Simulation summary

Calculations on Be$_{12}$V (I4/mmm) with DFT-LDA yield a density of electronic states g(E) within roughly 0.4 eV on either side of the Fermi level of 0.240 states/eV per atom and a highest spin moment of any atom of 0.000 μ_B.

With GGA-PBE, we obtain for Mg$_3$GeO$_4$ (Cmmm) (remark: without LO-TO splitting) a highest-frequency Γ mode without LO–TO splitting of 535 cm⁻¹.

Calculations on L12 PtAu$_3$ (Pm-3m) with r²SCAN yield a lattice parameter a of 4.077 Å, a crystallographic density D$_x$ of 19.25 g/cc, a mean nearest-neighbour (NN) spacing of 2.883 Å, a minimum first-shell coordination distance d$_{min}$ of Pt of 2.883 Å and a longest Pt bond length in the first coordination shell of 2.883 Å.

With GGA-PBE, we obtain for rhombohedral Cr$_2$S$_3$ a lowest optical-branch frequency at the BZ center (negative for an imaginary mode) of 120.3 cm⁻¹.

With GGA-PBEsol, we obtain for MgCdSSe (R3m) a lattice parameter a of 4.163 Å, a unit-cell parameter c of 20.27 Å, a crystallographic density D$_x$ of 4.055 g/cc and a mean nearest-neighbour (NN) spacing of 2.494 Å.

With PBEsol+D3(BJ), we obtain for CuPt-ordered GaP$_{0.5}$As$_{0.5}$ (uniaxial strain ε = +1.5% along [11-20]) (remark: without LO-TO splitting) a highest-frequency Γ mode without LO–TO splitting of 364 cm⁻¹.

With r²SCAN, we obtain for perovskite KZnF$_3$ a m$_e$* of 0.46 m₀.

With GGA-PBE, we obtain for KMgSb (P4/nmm) (-2% (001) biaxial strain) a lowest optical-branch frequency at the BZ center (negative for an imaginary mode) of 74.01 cm⁻¹.

Calculations on TaAl5 (R-3c) with GGA-PBE yield a density of electronic states g(E) within roughly 0.4 eV on either side of the Fermi level of 0.278 states/eV per atom.

Calculations on K3RbSeTe4 (Imm2) with DFT-LDA (remark: doubtful: it includes the strain energy of another functional's geometry) yield an energy relative to the ordered R3m structure of -0.361 meV per atom.

With GGA-PBE, we obtain for TaTiO4 (P-421m) (remark: doubtful: it includes the strain energy of another functional's geometry) a formation energy of -2.93 eV atom⁻¹.

Calculations on PtHg (P4/mmm) with r²SCAN yield a density of electronic states g(E) within roughly 0.2 eV on either side of the Fermi level of 0.259 states/eV per atom and a mean Fermi velocity ⟨v$_F$⟩ of 10.70 10⁵ m/s.

With r²SCAN, we obtain for AuIn$_3$As$_2$Se$_2$ (P-4m2) a formation energy of -0.38 eV atom⁻¹.

Calculations on Mo2O3S3 (C2/m) with GGA-PBE yield a density of electronic states g(E) within roughly 0.2 eV on either side of the Fermi level of 0.340 states/eV per atom.

Calculations on alpha-Sn (biaxially strained by +1.5% in the (001) plane, cell otherwise fixed) with DFT-LDA yield a calculated bandgap energy of 0.00 eV. Experimentally, unstrained Sn (α, Fd-3m) has a band gap of 0.0 eV (300 K).

Calculations on Y3ScSi6N8O6 (Cm) (+0.5% uniaxial strain along [100]) with GGA-PBEsol yield a lattice parameter a of 10.68 Å, a b of 10.70 Å, a unit-cell parameter c of 4.838 Å, a crystallographic density D$_x$ of 4.136 g/cc, a mean nearest-neighbour (NN) spacing of 1.784 Å and a minimum first-shell coordination distance d$_{min}$ of Y of 2.336 Å.

With SevenNet-0+D3(BJ) (machine-learned potential), we obtain for Sr$_2$InTaO$_6$ (C2/m) a mean atomic volume of 13.6 Å3/atom. In experiments on it, the volume is 13.61 Å³/atom (diffraction).

Calculations on HfFeSi$_2$ (Immm) with GGA-PBE yield a formation energy of -0.69 eV atom⁻¹.

With rev-vdW-DF2, we obtain for hexagonal BN (-1% (0001) biaxial strain) an energy relative to the unstrained structure of 6.293 meV per atom and a mean in-plane stress (negative in compression) of -11.29 GPa.

Calculations on an atomically thin sheet of CaCuCl$_4$ with HSEsol yield a highest spin moment of any atom of 0.669 μ_B.

Calculations on YOI (P4/nmm) with PBE+D3(BJ) (remark: without LO-TO splitting) yield a highest-frequency Γ mode without LO–TO splitting of 507 cm⁻¹.

Calculations on orthorhombic GeS with HSE06@PBE yield a calculated min. direct gap of 1.773 eV. Measurements on it find a smallest direct gap of 1.59 eV (single crystal, 295 K, photoreflectance).

Calculations on TiMnGa$_2$ (Cmmm) with GGA-PBE (remark: doubtful: it includes the strain energy of another functional's geometry) yield a formation energy of -0.26 eV atom⁻¹.

With GGA-PBE, we obtain for Ta2MoOs (Fm-3m) (+1.5% biaxial strain in the (001) plane) a mean atomic volume of 16.8 Å3/atom.